Calculated properties

When aluminum-site indium (next to 4 As) in tetragonal Al₃GaP₂As₂ [P-4m2] (1/12 substitution) is calculated with HSE06, the calculated largest spacing between adjacent energy levels near the Fermi level is 2.166 eV and the calculated ε(lowest unoccupied) − ε(highest occupied) is 2.166 eV.
When nitrogen-site carbon in orthorhombic MoNa₅NO₄ [Cmcm] (1/4 substitution) is calculated with PBEsol, the calculated largest spacing between adjacent energy levels near the Fermi level is 1.756 eV and the calculated ε(lowest unoccupied) − ε(highest occupied) is 0.000 eV.
When a neutral potassium vacancy in monoclinic AuKRbSb [P2₁/m] (calculated in a cell of 32 atoms) is calculated with HSE06, the calculated largest spacing between adjacent energy levels near the Fermi level is 1.266 eV, the calculated ε(lowest unoccupied) − ε(highest occupied) is 0.000 eV and the total magnetic moment per cell is 1 μB.
When CaSnBr4 [C2/m] is calculated with HSE06, the calculated largest spacing between adjacent energy levels near the Fermi level is 3.254 eV and the calculated ε(lowest unoccupied) − ε(highest occupied) is 3.254 eV.
When a neutral fluorine vacancy (site 3 of 6) in triclinic Bi₂BaF₁₂ [P-1] (calculated in a cell of 30 atoms) is calculated with r²SCAN+rVV10, the calculated largest spacing between adjacent energy levels near the Fermi level is 3.706 eV and the calculated ε(lowest unoccupied) − ε(highest occupied) is 0.843 eV.
When orthorhombic copper metasilicate [Pmma] is calculated with HSE06 (remark: not the ground state; doubtful), the calculated largest spacing between adjacent energy levels near the Fermi level is 3.805 eV. Experiment gives CuSiO3 (dehydrated dioptase, R-3) a band gap of 3.52 eV (powder, 300 K, UV-VIS reflectance).
We ran HSE06 on triclinic PbMgSe₂ [P-1] and found that its calculated largest spacing between adjacent energy levels near the Fermi level is 1.221 eV and its calculated ε(lowest unoccupied) − ε(highest occupied) is 1.221 eV.
We ran HSE06 on trigonal Cd₃Mg₃STe₅ [P3m1] and found that its calculated largest spacing between adjacent energy levels near the Fermi level is 1.445 eV and its calculated ε(lowest unoccupied) − ε(highest occupied) is 1.445 eV.
We ran r²SCAN+rVV10 on Hf2SnSSe5 [P3m1] and found that its calculated largest spacing between adjacent energy levels near the Fermi level is 0.726 eV and its calculated ε(lowest unoccupied) − ε(highest occupied) is 0.726 eV.
When monoclinic VH₄O₂Cl₂ [C2/m] is calculated with LC-ωPBE (remark: not the ground state), the calculated largest spacing between adjacent energy levels near the Fermi level is 9.521 eV, the calculated ε(lowest unoccupied) − ε(highest occupied) is 9.521 eV and the largest local spin magnetic moment μ_spin is 2.430 μB.
When selenium-site antimony (site 1 of 4) in hexagonal GaIn₃Se₄ [P-6m2] (1/24 substitution) is calculated with DSH, the calculated largest spacing between adjacent energy levels near the Fermi level is 0.524 eV and the largest local spin magnetic moment μ_spin is 0.346 μB.
When a neutral gallium antisite on the antimony site (site 2 of 2) in orthorhombic Al₃Ga₃As₄Sb₂ [Pmm2] (calculated in a cell of 24 atoms) is calculated with HSE06, the calculated largest spacing between adjacent energy levels near the Fermi level is 0.293 eV, the calculated ε(lowest unoccupied) − ε(highest occupied) is 0.000 eV, the total magnetic moment per cell is 0.000 μB and the largest local spin magnetic moment μ_spin is 0.000 μB.
When copper-site lead (site 1 of 2) in orthorhombic AlInCu₂O₄ [Pmma] (1/8 substitution) is calculated with LDA (remark: doubtful), the calculated largest spacing between adjacent energy levels near the Fermi level is 0.513 eV.
When tungsten-site tantalum (next to 5 S and 1 Te) in a sheet of W₂S₃Te (1/12 substitution) is calculated with HSE06, the calculated largest spacing between adjacent energy levels near the Fermi level is 1.674 eV and the calculated ε(lowest unoccupied) − ε(highest occupied) is 0.000 eV.
When ferroelectric lithium niobate [R3c] is calculated with RS-DDH, the calculated largest spacing between adjacent energy levels near the Fermi level is 5.532 eV and the calculated ε(lowest unoccupied) − ε(highest occupied) is 5.532 eV. When LiNbO3 (R3c) is measured, the optical gap is 3.9 eV (single crystal, 298 K, approximate, absorption edge near 320 nm, undoped, unreduced).
We ran BLYP on oxygen-site phosphorus (6-fold site) in cubic ZrSr₆O₈ [Fm-3m] (x_P = 6.25%) and found that its calculated largest spacing between adjacent energy levels near the Fermi level is 2.677 eV and its calculated ε(lowest unoccupied) − ε(highest occupied) is 0.000 eV.
When orthorhombic CdLaCsTe₃ [Cmcm] is calculated with r²SCAN+D3(BJ), the calculated largest spacing between adjacent energy levels near the Fermi level is 2.151 eV and the calculated ε(lowest unoccupied) − ε(highest occupied) is 2.151 eV.
When a neutral Cd vacancy (next to 4 S) in Cd6S4SeTe [R3] (24-atom cell) is calculated with AM05, the calculated largest spacing between adjacent energy levels near the Fermi level is 1.046 eV and the calculated ε(lowest unoccupied) − ε(highest occupied) is 0.000 eV.
When selenium-site gold (site 2 of 2) in 3R-gallium selenide (1/14 substitution) is calculated with HSE06+D3(BJ), the calculated largest spacing between adjacent energy levels near the Fermi level is 1.072 eV and the calculated ε(lowest unoccupied) − ε(highest occupied) is 0.000 eV. In experiments on undoped GaSe (R3m), the band gap is 2.0 eV.
We ran HSE06+D3(BJ) on sulfur-site tellurium (site 1 of 6) in monoclinic BiAs₃S₆ [P2₁/m] (1/24 substitution) and found that its calculated largest spacing between adjacent energy levels near the Fermi level is 1.359 eV and its calculated ε(lowest unoccupied) − ε(highest occupied) is 1.359 eV.
We ran HSE06+D3(BJ) on trigonal VZr₂Hf₂S₁₀ [P3m1] (remark: doubtful) and found that its calculated largest spacing between adjacent energy levels near the Fermi level is 0.312 eV and its calculated ε(lowest unoccupied) − ε(highest occupied) is 0.312 eV.
We ran PBEsol on a neutral Zn vacancy (site 2 of 2) in MgCdZn6O8 [P3m1] (32-atom cell) (remark: doubtful: the moment doesn't fit the electron count, so bands are partly filled on this k-mesh) and found that its calculated largest spacing between adjacent energy levels near the Fermi level is 0.820 eV and its calculated ε(lowest unoccupied) − ε(highest occupied) is 0.000 eV.
When a neutral nitrogen vacancy (1-fold site) in orthorhombic PbN₂S₂ [P2₁2₁2₁] (calculated in a cell of 40 atoms) is calculated with r2SCAN, the calculated largest spacing between adjacent energy levels near the Fermi level is 0.498 eV and the calculated ε(lowest unoccupied) − ε(highest occupied) is 0.490 eV.
When monoclinic Al₃In₅As₂Sb₆ [Pm] is calculated with r²SCAN+D3(BJ), the calculated largest spacing between adjacent energy levels near the Fermi level is 0.383 eV and the calculated ε(lowest unoccupied) − ε(highest occupied) is 0.383 eV.
We ran r²SCAN+D3(BJ) on fergusonite lanthanum niobate [C2/c] and found that its calculated largest spacing between adjacent energy levels near the Fermi level is 4.255 eV and its calculated ε(lowest unoccupied) − ε(highest occupied) is 4.255 eV. As measured, it has an optical gap of 4.35 eV (from a fit that allows for excitons, at an unstated temperature, by diffuse reflectance, on a powder).
We ran PBEsol on a neutral selenium vacancy (site 2 of 3) in monoclinic Zn₄Mg₂Se₃Te₃ [Cm] (calculated in a cell of 36 atoms) and found that its calculated largest spacing between adjacent energy levels near the Fermi level is 1.264 eV and its calculated ε(lowest unoccupied) − ε(highest occupied) is 1.264 eV.
We ran r²SCAN+D3(BJ) on HP2-silicon disulfide and found that its calculated largest spacing between adjacent energy levels near the Fermi level is 3.042 eV and its calculated ε(lowest unoccupied) − ε(highest occupied) is 3.042 eV.
When potassium-site sodium in cubic RhKCs₂F₆ [Fm-3m] (1/4 substitution) is calculated with PBEsol, the calculated largest spacing between adjacent energy levels near the Fermi level is 1.723 eV and the calculated ε(lowest unoccupied) − ε(highest occupied) is 1.723 eV.
When copper-site gold in orthorhombic CuPdMgO₄ [Imma] (1/4 substitution) is calculated with HSE06 (remark: doubtful: the moment doesn't fit the electron count, so bands are partly filled on this k-mesh), the calculated largest spacing between adjacent energy levels near the Fermi level is 1.699 eV, the calculated ε(lowest unoccupied) − ε(highest occupied) is 0.000 eV, the total magnetic moment per cell is 1 μB and the largest local spin magnetic moment μ_spin is 0.746 μB.
When gallium-site tin in trigonal Al₂GaP₃ [P31m] (1/6 substitution) is calculated with PBEsol, the calculated largest spacing between adjacent energy levels near the Fermi level is 1.311 eV and the calculated ε(lowest unoccupied) − ε(highest occupied) is 0.000 eV.
When trigonal lithium hexafluorotitanate [P-31m] is calculated with r2SCAN, the calculated largest spacing between adjacent energy levels near the Fermi level is 5.220 eV and the calculated ε(lowest unoccupied) − ε(highest occupied) is 5.220 eV.
When a neutral Zn-on-Sn antisite in ZnSnSi2O7 [C2/c] (44-atom cell) is calculated with AM05, the calculated largest spacing between adjacent energy levels near the Fermi level is 2.901 eV and the calculated ε(lowest unoccupied) − ε(highest occupied) is 0.000 eV.